Computed values

DFT (r2SCAN) gives LiTi₆Nb₁₂C₁₅S₆ (P3̄1m, #162) an atomic volume of 12.7 Å³ per atom.

DFT (r2SCAN) gives the (201) face of Cd₃Sn (Pmmn, #59) a work function φ of 4.00 eV.

DFT (r2SCAN) predicts that the (011̄2) face of CaZr₂O₂ (R3̄m, #166) has a surface energy per unit area of 1.63 J/m2.

DD-RSH-CAM with spin-orbit coupling gives BaLu₂Hf₄S₁₂ (C2/m, #12) a calculated E_gap of 3.09 eV.

r2SCAN+rVV10 gives PdBi2 (Pa-3) an atomic volume of 25.5 Å³ per atom. Experiment gives PdBi2 (I4/mmm) a volume of 24.46 Å³/atom (diffraction).

DFT (r2SCAN) predicts that the neutral point defect V_Cu in Cu₂InGaSe₄ (Pmn2₁, #31) has a change in net magnetic moment per vacancy of 0.00 μB.

r2SCAN+rVV10 predicts that Be₈Hf₉Te₈ (P3̄m1, #164) has a K_0 of 67 GPa.

r2SCAN+U predicts that ScRhV2O8 (C2/m) has a ΔE_f of -2.42 eV atom⁻¹.

DFT-PBEsol gives RbCuTe (P2₁3, #198) an atomic volume of 29.8 Å³ per atom.

the study of a defect (r2SCAN+rVV10, against HSE06's band edges) gives the point defect Hᵢ in HgBeTe₂ (P4₂/m, #84) a ΔE_form(H_i, q = +1) at the VBM of 1.03 eV and a mid-gap defect formation energy in the most favourable chemical-potential limit of 1.44 eV.

hybrid DFT (HSE06) gives Y₇Te₈I₅ (P1, #1) a calculated smallest direct band-gap energy E_g,dir of 1.59 eV and a calculated E_g^SOC of 1.38 eV.

hybrid DFT (HSE06) gives WMoSe₃S (P6̄m2, #187) a calculated E_gap of 1.14 eV.